{"formula": "bertrandite Be4Si2O7(OH)2", "xc": "BLYP", "C33 [GPa]": 228, "C44 [GPa]": 87.0, "C66 [GPa]": 61.5}
{"formula": "tetragonal BiOCl", "sg": "P4/nmm", "xc": "SCAN", "lattice parameter a [Å]": 3.890, "c-axis lattice parameter [Å]": 7.512, "measured": "a = 3.9, c = 7.38 Å (bismoclite, X-ray diffraction)"}
{"formula": "vulcanite copper monotelluride", "sg": "Pmmn", "xc": "RPBE", "remark": "it relaxed far from the starting structure", "lattice parameter a [Å]": 3.294, "unit-cell edge length b [Å]": 4.097, "c-axis lattice parameter [Å]": 9.518, "measured": "a = 3.155, b = 4.092, c = 6.956 Å (diffraction, on the paper's own axes)"}
{"formula": "diamond cubic silicon", "sg": "Fd-3m", "xc": "B3LYP", "optical permittivity ε_opt": 10.9, "measured": "electronic permittivity = 11.7 (cubic)"}